First-principles data

trigonal Mo4W5 in P-3m1; HSE06; volume: 15.6 Å³ per atom
delafossite CuO2Y in R-3m, +1% uniaxial strain along [11-20]; r2SCAN+D3(BJ); volume: 15.2 Å³ per atom
B2 AlRu, -0.5% biaxial strain in the (110) plane; vdW-DF-cx; volume: 13.3 Å³ per atom [lab value: unstrained AlRu (Pm-3m): volume 13.39 Å³/atom (diffraction)]
tetragonal CuPt8 in I4/mmm; HSE06; volume: 14.8 Å³ per atom